Compound, Space group, Case, Method, Remark, Result, experiment
Sb₂Ga₃N₅, "R3m, No. 160", -, GGA-PBEsol, -, cell volume per atom 13.5 A^3/atom, -
CdI2-type ferrous iodide, -, -, rev-vdW-DF2, -, D(E) averaged from about 0.4 eV below to about 0.4 eV above EF 1.058 states/eV per atom; maximum spin magnetic moment on a single atom 3.339 μ_B, "ordered moment = 3.7 μB (CdI2 type, for Fe)"
AuCu₉Ga₂, "P3m1, No. 156", ε_biax = +1.6% in the (0001) plane, PET-OMAD-S (machine-learned potential), -, cell volume per atom 12.9 A^3/atom, -
Sc₃La, "Fm3̄m, No. 225", -, r²SCAN, -, D(E) averaged from about 0.2 eV below to about 0.2 eV above EF 1.347 states/eV per atom; mean Fermi velocity ⟨vF⟩ 2.693 10⁵ m/s, -
Ti₄InAl₃, "Cmmm, No. 65", -, PET-OMAD-S (machine-learned potential), -, cell volume per atom 16.4 A^3/atom, -
Co₃NiSi₈, "Pm3̄m, No. 221", pressure: 8 GPa, GGA-PBE, -, cell volume per atom 12.4 A^3/atom, -
KLaRu₂O₆, "P4/mmm, No. 123", uniaxially strained by -1.2% along [001], GGA-PBE, doubtful, spin polarisation of the electronic states near the Fermi level 3.03 %; maximum spin magnetic moment on a single atom 0.126 μ_B, -
NiTi₂S₂Se₂, "Cm, No. 8", uniaxially strained by -3% along [100], GGA-PBE, -, D(E) averaged from about 0.2 eV below to about 0.2 eV above EF 0.385 states/eV per atom, -
antiperovskite Sc₃InN, "Pm3̄m, No. 221", -, LDA, -, D(E) averaged from about 0.2 eV below to about 0.2 eV above EF 0.460 states/eV per atom, -
LiCuO₂, "Cmcm, No. 63", -, LDA (VWN), doubtful: it includes the strain energy of another functional's geometry, ΔE relative to C2/m 71.86 meV atom⁻¹, -
TaSbBr, "R3m, No. 160", pressure: 1 GPa, rev-vdW-DF2, -, D(E) averaged from about 0.2 eV below to about 0.2 eV above EF 0.636 states/eV per atom, -
Y₃AlN₄, "Cmmm, No. 65", -, CHGNet 0.3.0 (machine-learned potential), -, cell volume per atom 13.5 A^3/atom, -
h-boron nitride, -, ε_biax = +1.5% in the (0001) plane, GW (G₀W₀@PBE), -, calculated bandgap 4.93 eV, "unstrained BN (h-BN, P63/mmc): band gap = 5.9 eV (approximate)"
Zr4Cr3N7, C2/m, -3% uniaxial strain along [100], GGA-PBEsol, -, unit-cell parameter a 9.390 Å; lattice constant b 4.460 Å; c lattice constant 7.028 Å; ρ_calc 7.043 g/cm^3; mean NN distance 2.090 Å; shortest Zr nearest-neighbour distance 2.165 Å, -
MgZnO₂, "R3̄m, No. 166", uniaxially strained by +1.2% along [0001], GGA-PBE, -, calculated smallest direct gap 2.635 eV, "MgZnO2 (alloy, P63mc): band gap = 4.5 eV (film)"
Ta3N5, Cmcm, -1% biaxial strain in the (001) plane, GGA-PBEsol, -, cell volume per atom 12.6 A^3/atom, unstrained Ta3N5 (Cmcm): volume = 12.73 Å³/atom (diffraction)
alpha-cadmium(II) sulfate, -, ε_biax = +3% in the (001) plane, PET-OMAD-S (machine-learned potential), -, lowest ω_opt(Γ) (< 0 if imaginary) 63.72 cm^-1, -
L12 Pt₃Ga, "Pm3̄m, No. 221", -, GGA-PBEsol, -, D(E) averaged from about 0.2 eV below to about 0.2 eV above EF 0.621 states/eV per atom; mean Fermi velocity ⟨vF⟩ 3.584 10⁵ m/s, -
B₃N₂P, "Imm2, No. 44", +3% shear deformation between [001] and [100], MACE-MPA-0 (machine-learned potential), -, E(ε) − E(0) 3.105 meV atom⁻¹; shear stress τ 4.128 GPa, -
SnMoS₂Se₂, "P3m1, No. 156", ε_biax = +1.5% in the (0001) plane, rVV10, -, cell volume per atom 22.6 A^3/atom, -
W₃TlO₉, "P6mm, No. 183", ε_biax = -2.4% in the (101̄0) plane, GGA-PBE, doubtful, E(ε) − E(0) 25.69 meV atom⁻¹, -
Pd₂Ni₂AuIn₅, "Pm, No. 6", -, GGA-PBEsol, -, unit-cell parameter a 5.381 Å; lattice constant b 4.392 Å; c lattice constant 7.705 Å; ρ_calc 10.04 g/cm^3; mean NN distance 2.653 Å; lattice parameter β (conventional cell) 90.13 °, -
Sr₃HfSnO₇, "I4mm, No. 107", -, SevenNet-l3i5 (machine-learned potential), -, bulk modulus K 129 GPa, -
CdSiAs2, P3m1, at 1 GPa, PET-MAD-S 1.6 (machine-learned potential), -, cell volume per atom 24.5 A^3/atom, -
Sc3GaN4, R-3m, -, SevenNet-0 (machine-learned potential), -, bulk modulus K 212 GPa, -
W₃MoTe₈, "Pm, No. 6", +3.38% shear deformation between [001] and [100], PBE+D3(BJ), -, D(E) averaged from about 0.4 eV below to about 0.4 eV above EF 0.318 states/eV per atom; E(ε) − E(0) 0.384 meV atom⁻¹; shear stress τ -0.093 GPa, -
α-boron suboxide, -, uniaxially strained by +1.6% along [11̄00], r2SCAN+rVV10, -, cell volume per atom 7.4 A^3/atom, unstrained B6O (R-3m): volume = 7.37 Å³/atom (diffraction)
HgZn7Se4S4, Pm, +2% biaxial strain in the (001) plane, GGA-PBE, -, calculated bandgap 0.99 eV, -
LaAgO3, R-3c, started as R-3c, GGA-PBEsol, -, formation energy from the elements -1.76 eV atom⁻¹, -
Hf₃TiS₈, "P2/m, No. 10", -, LDA, doubtful: the gap is so narrow that the bands may be inverted, me* 0.51 mₑ, -
In₂CS, "P3m1, No. 156", -, PET-OMAD-S (machine-learned potential), -, lowest ω_opt(Γ) (< 0 if imaginary) 66.83 cm^-1, -
HfZr₃O₈, "P4̄m2, No. 115", ε_biax = -0.8% in the (001) plane, HSE, -, calculated bandgap 5.88 eV, -